Calculated properties

orthorhombic Ta2NbCN2 (space group Amm2), Zr_{Ta}, dopant: Zr, 25% / LAK / density of states N(E) averaged over approximately EF ± 0.4 eV 0.300 states/eV per atom
B2 CoFe (1 1 0) surface, 11.9-Å-thick slab / GGA-PBEsol / vacuum work function 4.96 eV
rhombohedral bismuth triiodide / HSE06+D3(BJ) / calculated min. direct gap 3.019 eV; vs observed: smallest direct gap 1.96 eV (single crystal, spectroscopic ellipsometry)
HfSSe (space group P3m1), Cl substituting for Se (site 1 of 4), 25% Cl / PBE+D3(BJ) / lattice constant a 3.626 Å / c 23.65 Å / mean distance between the dopant and its 3 nearest neighbours 2.644 Å / volumetric strain based on volume per atom -2.124 %
tetragonal ordered Cd0.5Zn0.5Te (space group P-4m2), In_{Zn}, 12.5% In doping, -2% biaxial strain in the (001) plane / GGA-PBE / lattice constant a 4.419 Å / c 6.705 Å / mean distance between the dopant and its 4 nearest neighbours 2.950 Å / volumetric strain based on volume per atom 1.713 %
orthorhombic ordered Hf0.125Ti0.875Si (space group Fmmm), V_{Ti}⁰ (site 2 of 4), 32-atom supercell, referenced to the pure elements / GGA-PBEsol (remark: doubtful) / defect formation energy 1.45 eV
zinc-blende ZnO, Hg_{Zn}, 1 out of 16 / PBE+D3(BJ) / calculated HOMO-LUMO gap 0.355 eV
Si5C3, 2D form / r2SCAN meta-GGA / ionisation energy 4.97 eV